crystal & space group & method & remark & result & experiment \\
\hline
antifluorite Na$_{2}$O & - & r²SCAN+rVV10 & - & volume 13.7 Å³/atom & volume 14.25 Å³/atom (diffraction) \\
AuLi$_{2}$Pt & I4/mmm & phonons alone in r²SCAN, at 300 K & - & mean free path of electrons at 300 K in r2SCAN 28.2 nm & - \\
B$_{5}$BeLu$_{3}$ & P-62m & DFT (r2SCAN) & - & formation energy -0.61 eV/atom & - \\
Ga$_{2}$InSSe$_{2}$ & Cm & hybrid DFT (HSE06) & - & calculated least direct gap 1.74 eV & - \\
AcKS$_{2}$ & R-3m & r²SCAN+rVV10 & - & formation energy -2.19 eV/atom & - \\
LaNaS$_{2}$ & Fd-3m & DFT-PBEsol & - & mean linear thermal expansion at 300 K in the full quasi-harmonic approximation by PBEsol 20.5 10⁻⁶/K; share of the positive part of the expansion at 300 K that modes with a negative Grüneisen parameter cancel, by PBEsol 1 % & - \\
perovskite H$_{3}$KMg & - & DD-r²SCANH & - & excess of the least direct gap over the band gap by DD-r2SCANH 2.38 eV & - \\
FNSr$_{2}$ & R-3m & DFT (r2SCAN) & without LO-TO splitting & highest zone-center phonon 431 cm-1 & - \\